Simulation summary

tetragonal potassium niobate | r2SCAN meta-GGA | heat of formation: -2.83 eV/atom; vs experiment: KNbO3 (orthorhombic perovskite, Amm2): formation enthalpy -1336 kJ/mol (powder, 298 K, oxide melt solution calorimetry with thermochemical cycle)
InAu (No. 11) | BLYP (remark: doubtful: it includes the strain energy of another functional's geometry) | heat of formation: -0.13 eV/atom; vs experiment: InAu (phase not stated): formation enthalpy -10.8 kcal/mol (298.15 K)